Benchmark for Y(HSeO3)(SeO3)·2H2O (P212121)

### Volume
| source | value | notes |
|---|---|---|
| experiment | 11.44 Å³/atom | 120 K, diffraction |
| r²SCAN+rVV10 | 11.21 Å³/atom | calculated |